Simulation summary

## Pb3S2Se in P-3m1
PET-OMat-S (machine-learned potential) results
remark: without LO-TO splitting
ω_max(Γ): 220 cm-1

## Ti2PtAl5 in P2
PET-OMat-S (machine-learned potential) results
remark: without LO-TO splitting
ω_max(Γ): 354 cm-1

## RbAgI2 in P-3m1, at p = 3 GPa
WC results
remark: without LO-TO splitting
ω_max(Γ): 127 cm-1

## ZrSiC2 in P3m1, biaxially strained by -2% in the (0001) plane
MACE-MPA-0 (machine-learned potential) results
remark: without LO-TO splitting
ω_max(Γ): 724 cm-1

## h-magnesia
r2SCAN results
remark: without LO-TO splitting
ω_max(Γ): 554 cm-1
lab value: MgO (rocksalt, Fm-3m): highest zone-centre phonon 396 cm⁻¹ (single crystal, 300 K, infrared spectroscopic ellipsometry)

## SnSi3 in P3m1, constrained to the GeSi3 lattice
PET-OMAD-S (machine-learned potential) results
remark: without LO-TO splitting
ω_max(Γ): 521 cm-1

## HfVMoC2 in R3m
PET-OMAD-S (machine-learned potential) results
remark: without LO-TO splitting
ω_max(Γ): 676 cm-1

## Pb2SnTiO6 in P4/mmm
SevenNet-0 (machine-learned potential) results
remark: without LO-TO splitting
ω_max(Γ): 715 cm-1

## V3Sb7 in Im-3m
SevenNet-0 (machine-learned potential) results
remark: without LO-TO splitting
ω_max(Γ): 152 cm-1

## FeSi-type ruthenium monosilicide in P2_13
PBEsol results
remark: without LO-TO splitting
ω_max(Γ): 447 cm-1

## MgGeN2 (magnesium germanium nitride) in R-3m
PET-OMat-S (machine-learned potential) results
remark: without LO-TO splitting
ω_max(Γ): 670 cm-1

## CdHgBe2S4 in P3m1
PBEsol results
remark: without LO-TO splitting
ω_max(Γ): 614 cm-1